DFT results

Formula & Symmetry & Functional & Bulk elastic modulus [GPa] & measured \\
\hline
La3Ga3Al2SnO14 & P321 & r²SCAN & 139 & - \\
WSn2O5 & P2_1/c & r²SCAN & 27 & - \\
Zr15TiO32 & P1 & r²SCAN & 186 & - \\
MgBaO2 & Pnma & r²SCAN & 76 & - \\
chervetite (V2Pb2O7) & - & r2SCAN+U & 47 & - \\
beta-Ag2Te & P21/c & r²SCAN & 58 & bulk modulus = 66.48 GPa (monoclinic beta-Ag2Te, powder, 300 K, high-pressure XRD) \\
CuZr4O2 & Cmcm & GGA-PBEsol & 177 & - \\
Sn2Zr5C3 & R-3m & GGA-PBEsol & 153 & - \\
ZnAgZr & P6_3/mmc & r²SCAN & 111 & - \\
Ru2NbTi & Fm-3m & r2SCAN+rVV10 & 246 & - \\
Ni3Hf & R-3m & r2SCAN+rVV10 & 207 & - \\
FePd15Se32 & P-1 & r²SCAN & 54 & - \\
SrHo2Al2O7 & I4/mmm & r²SCAN & 194 & - \\
V2BaN4 & P-31m & r²SCAN & 88 & - \\
Pb2GaSb & I-42d & GGA-PBEsol & 35 & - \\
Ni3LiNa2O6 & P-1 & r2SCAN+U & 129 & - \\
PbGaO4B & Pnma & r²SCAN & 78 & - \\
In3Rh4Nd2 & Cmce & r²SCAN & 119 & - \\
Ti2SnN & P63/mmc & r²SCAN & 141 & - \\
V2Ti3Ge3 & P6_3/mcm & r²SCAN & 145 & - \\
MgSc3C & Pm-3m & r²SCAN & 88 & - \\
MoW5 & Cmmm & r²SCAN & 313 & - \\
Ni2Sc7Te2 & Imm2 & r2SCAN+rVV10 & 80 & - \\
CuNi3Dy3 & Cmcm & r²SCAN & 96 & - \\
ordered PdSn0.0625Si0.9375 & Cm & r²SCAN & 157 & - \\
Ga2Ni6Nd3 & Im-3m & r²SCAN & 98 & - \\
Nb5Sr4O15 & C2/c & r²SCAN & 179 & - \\
Hf2Y2O5Se2 & I4/mmm & r2SCAN+rVV10 & 129 & - \\
CrHg7Ag8Sb8Se16 & P1 & r2SCAN+rVV10 & 21 & - \\
AlPtCa & Pnma & r²SCAN & 90 & - \\
Ba4OF6 & P4_2/nmc & r²SCAN & 57 & - \\
CdAgZr & P6_3/mmc & r²SCAN & 102 & - \\